First-principles data

With LDA, we obtain for NiBr3 (space group R-3c, no. 167) an electronic density of states near the Fermi level (within about 0.2 eV) of 0.989 states/eV per atom.

With WC, we obtain for PtCo3Al4 (space group P4/mmm, no. 123) (remark: doubtful: it includes the strain energy of another functional's geometry) an enthalpy of formation of -0.7 eV atom⁻¹.

Calculations on ordered In0.375Ga0.625As (space group R3m, no. 160) with SevenNet-0 (machine-learned potential) yield an average volume per atom of 26 A^3/atom.

Calculations on white tin (tin) (+1.2% [001] uniaxial strain) with r²SCAN yield an electronic density of states near the Fermi level (within about 0.2 eV) of 0.445 states/eV per atom, an average band velocity magnitude at E_F of 13.06 10⁵ m/s, an energy difference ΔE with respect to the unstrained lattice of 0.637 meV atom⁻¹ and a uniaxial stress (+ tensile, − compressive) of 0.761 GPa.

With HSE06, we obtain for Ru7Si2O12 (space group C2/c, no. 15) (constrained to the Fe7Si2O12 lattice) an electronic density of states near the Fermi level (within about 0.4 eV) of 0.181 states/eV per atom, a DOS spin polarization near E_F of 15.84 % and a maximum atom-resolved spin moment of 1.906 μ_B.

Calculations on VCoSi (space group F-43m, no. 216) with PBEsol yield an average volume per atom of 13 A^3/atom. Measurements on VCoSi (Pnma) find a volume of 12.23 Å³/atom (293 K, diffraction).

With PBEsol, we obtain for α-SrSiO3 (space group C2/c) (-1.2% uniaxial strain along [010]) an average volume per atom of 15 A^3/atom. Experimentally, unstrained SrSiO3 (C2/c) has a volume of 14.87 Å³/atom (293 K, diffraction).

With HSE12s, we obtain for BeAg2GeSe4 (space group Aem2) (remark: doubtful: it includes the strain energy of another functional's geometry) an energy difference ΔE with respect to the I-4 ordered configuration of 107.4 meV atom⁻¹.

With r²SCAN, we obtain for Ti2Ru8Zn3InGa2 (space group I4/mmm, no. 139) a calculated E_g of 0.0 eV.

With HSE06, we obtain for CdMn3Se2Te2 (space group R3m, no. 160) (remark: not the ground state) an average volume per atom of 30 A^3/atom.

With OFR2, we obtain for ordered Sn1.5Si2.5Pb3 (space group R3m, no. 160) (remark: doubtful: it includes the strain energy of another functional's geometry) an enthalpy of formation of 0.3 eV atom⁻¹.

With PBEsol, we obtain for Rh4Ni (space group R-3m, no. 166) a magnetization M of 0.1 μB per atom.